First-principles data

tetragonal AuIn (P4/mmm, tetragonal), uniaxial strain ε = +3% along [001] | MACE-MPA-0 (machine-learned potential) | mean atomic volume 21.2 Å^3/atom
trigonal PbGe7 (P3m1, trigonal) | DFT (PBEsol) | bulk modulus K 58 GPa
A15 Mo3Al (Pm-3n, cubic), (001) plane strained biaxially by +2.4% | EAM (force field) | mean atomic volume 17.0 Å^3/atom
orthorhombic V2SnPbH2 (Pmm2, orthorhombic) | DFT (PBE) (remark: doubtful) | E_f 0.15 eV per atom
CdCrGe (Pnma) | DFT (PBE) | mean atomic volume 18.3 Å^3/atom
tetragonal strontium metaniobate (P4/mmm, tetragonal), (001) plane strained biaxially by +0.75% | DFT (PBEsol) | mean atomic volume 13.8 Å^3/atom [experiment: unstrained SrNb2O6 (P21/c): volume 13.18 Å³/atom (diffraction)]
orthorhombic ordered Cd0.5Zn0.5F2 (Cmmm, orthorhombic) | PET-OMat-S (machine-learned potential) | mean atomic volume 14.1 Å^3/atom
orthorhombic Ni4ZnO5 (Immm, orthorhombic) | PET-OMat-S (machine-learned potential) | mean atomic volume 9.6 Å^3/atom
Sr3O2Te (P-3m1) | GW (G0W0 from LDA) | calculated E_g (direct) 0.982 eV
orthorhombic W2ReO9 (Cmmm, orthorhombic) | DFT (PBEsol) | mean atomic volume 15.0 Å^3/atom
orthorhombic VNb2TaO8 (Cmm2, orthorhombic) | PET-OMat-S (machine-learned potential) | shear modulus (VRH average) 77.04 GPa | isotropic Young's modulus in the Voigt–Reuss–Hill (VRH) scheme 202.3 GPa | Poisson's ratio from the Hill-averaged bulk and shear moduli 0.313 | aggregate compressional wave velocity V_P 6.737 km/s | transverse sound velocity v_t of the polycrystalline aggregate 3.516 km/s | Debye temperature from elastic constants 509.9 K
tetragonal PbCaVO4 (I4mm, tetragonal) | PET-OMat-S (machine-learned potential) | bulk modulus K 116 GPa
B2 AlRh (Pm-3m, cubic) | DFT (PBEsol) | D(E) averaged from about 0.2 eV below to about 0.2 eV above E_F 0.259 states/eV per atom | average Fermi velocity 5.242 10⁵ m/s
monoclinic Zr2NbCN2 (Cm, monoclinic), Cm ordered phase, 67% dissimilar pairs | DFT (PBEsol) | mean atomic volume 12.5 Å^3/atom
Ga3Al2PAs4 (R3m) | PET-OMat-S (machine-learned potential) | mean atomic volume 23.1 Å^3/atom
Ti2NbCN2 (Imm2) | DFT (PBE) | E_f -1.45 eV per atom
trigonal ordered Cd0.25Hg0.75S (P3m1, trigonal) | DFT (PBE) | mean atomic volume 26.6 Å^3/atom
rhombohedral barium titanate (R3m, rhombohedral) | DFT (PBE) | total energy with respect to the Amm2 structure -0.41 meV per atom
orthorhombic Pb3SnTi2O9 (Pmm2, orthorhombic) | DFT (PBE) | distance from lead to the furthest atom in its first coordination sphere 2.908 Å
Mg4S2SeTe (P3m1), -3% biaxial strain in the (0001) plane | DFT (PBE) | lowest optical-branch frequency at the BZ center (negative for an imaginary mode) 32.55 cm-1
CuGaS2 (R3m) | DFT (PBE) | E_f -0.40 eV per atom
trigonal InGaAl2N4 (P3m1, trigonal) | DFT (r2SCAN) (remark: doubtful: it includes the strain energy of another functional's geometry) | E_f -0.90 eV per atom
rhombohedral HfTaV4 (R-3m, rhombohedral) | TPSS (remark: doubtful: it includes the strain energy of another functional's geometry) | E_f -0.03 eV per atom
orthorhombic YAlGe (Cmcm, orthorhombic) | DFT (LDA) | mean atomic volume 19.2 Å^3/atom [experiment: volume 20.31 Å³/atom (diffraction)]